Calculated properties

BiOF (P63mc) | optPBE-vdW | volume: 14.7 A^3/atom; vs lab value: BiOF (P4/nmm): volume 14.57 Å³/atom (diffraction)
orthorhombic ordered Si0.5Ge0.5 (Fmmm), at 2 GPa | DFT-r2SCAN | min. optical phonon freq. at Γ (imag. as negative): 117.1 cm-1
tetragonal AlP (aluminum phosphide) (P42/mnm), -3% biaxial strain in the (100) plane | DFT-r2SCAN (remark: without LO-TO splitting) | highest Γ-point phonon frequency: 482 cm-1
monoclinic Cu2In2SO3 (Cm) | DFT-HSE06 | theoretical minimum vertical band gap: 1.491 eV
hexagonal TiPdGe (P-62m) | SevenNet-0 (machine-learned potential) | volume: 16.0 A^3/atom; vs lab value: volume 15.52 Å³/atom (293 K, diffraction)
Cd2Pt3Si (R-3m) | SevenNet-0 (machine-learned potential) | volume: 17.0 A^3/atom
tetragonal LuCoIrGe2 (I-4m2) | DFT-HSE06 | electronic DOS in a window of about ±0.2 eV centered on the Fermi energy: 0.223 states/eV per atom
cubic Rb2KRhF6 (Fm-3m) | B1WC | theoretical minimum vertical band gap: 4.252 eV
tetragonal C2HgN2 (I-42d), at 1 GPa | HSE06+D3(BJ) | volume: 18.8 A^3/atom; vs lab value: C2HgN2 (I-42d) at ambient pressure: volume 20.64 Å³/atom (diffraction)
orthorhombic PbCd3Se2Te2 (Amm2) | DFT-HSE06 | theoretical minimum vertical band gap: 2.032 eV | harmonic mean of the directional hole effective masses: 0.656 m_e
SbAsBi6 (R3m) | DFT-HSE06 | formation enthalpy: 0.01 eV/atom
orthorhombic BaVN3 (Cmcm) | BLYP | formation enthalpy: -1.15 eV/atom
tetragonal tungsten monoboride | DFT-PBEsol | phonon contribution to the basal-plane electrical resistivity at 300 K: 13.99 uOhm cm | c-axis resistivity due to electron-phonon scattering at 300 K: 19.02 uOhm cm | λ: 0.455 | conduction-electron mean free path at 300 K: 7.332 nm; vs lab value: WB (β, orthorhombic Bf CrB-type, Cmcm): resistivity 25 μΩ cm
rhombohedral ordered K2S0.5Se0.5 (R-3m) | PET-OMAD-S (machine-learned potential) | formation enthalpy: -1.09 eV/atom
trigonal Ta2CO (P3m1), on the lattice of Ta2CN | HSE03 | electronic DOS in a window of about ±0.2 eV centered on the Fermi energy: 0.122 states/eV per atom
rhombohedral Sn3TeSe5 (R3) | r²SCAN+rVV10 (remark: doubtful: it relaxed to a cell whose proportions differ from the given one's by over 8%) | volume: 27.5 A^3/atom